Calculated properties

WMoGe2Si2 in Cmmm, orthorhombic, (100) facet, 9.3 Å thick film
functional: PBE
calculated band gap: 0.00 eV

hafnium(IV) silicate in Cmmm, orthorhombic
functional: r2SCAN
calculated band gap: 2.48 eV
measured: HfSiO4 (amorphous): band gap 6.0 eV

Cr2SbTe in P-6m2, hexagonal, (11-20) facet, 4.0 Å thick film
functional: HSEsol
calculated band gap: 0.00 eV

W2NbC3 in Cm, monoclinic
functional: r2SCAN
calculated band gap: 0.00 eV

stishovite (silicon(IV) oxide), (100) facet, 12.7 Å thick film
functional: PBE0@PBE
calculated band gap: 7.28 eV
measured: bulk SiO2 (P42/mnm): optical gap 8.75 eV (single crystal, 290 K, optical absorption threshold)

AuCuIn8 in C222, (010) surface, 6.0 Å film
functional: PBEsol
calculated band gap: 0.00 eV

MgO in F-43m
functional: PBEsol
calculated band gap: 3.48 eV
measured: MgO (Fm-3m): band gap 7.8 eV (direct)

chromium(III) vanadate in I41md, tetragonal, (110) facet, 4.6 Å thick film
functional: PBE
calculated band gap: 0.39 eV
measured: bulk CrVO4 (phase II): band gap 2.6 eV

GeS in R3m, (11-20) surface, 7.5 Å film
functional: PBE
calculated band gap: 1.06 eV
measured: bulk GeS (phase not stated): band gap 1.65 eV (indirect, bulk)

HfSSe in C2/m, monoclinic, two-dimensional structure, 3-layer
functional: PBE+D3(BJ)
calculated band gap: 0.47 eV

CdHg3Br8 in Pmm2, orthorhombic
functional: GLLB-SC
calculated band gap: 2.87 eV

CdHg2Zn2Te5 in Cm, (010) surface, 6.6 Å film
functional: HSE06@PBE
calculated band gap: 2.05 eV

Ge5Si in Imm2, orthorhombic, (100) facet, 8.0 Å thick hydrogen-passivated film
functional: PBE
calculated band gap: 1.14 eV

PbSb2Te4 in R-3m, rhombohedral
functional: HSE06
calculated band gap: 0.43 eV

cadmium dichloride in R-3m, rhombohedral
functional: LDA (VWN)
calculated band gap: 3.14 eV
measured: band gap 6.4 eV (single crystal, near-normal-incidence reflectance)

IrCo2Ni, slab cut parallel to the (100) plane, approximately 10 Å in thickness, {100}-oriented in the parent tetragonal frame, aluminum in place of the outermost cobalt
functional: r2SCAN
calculated band gap: 0.00 eV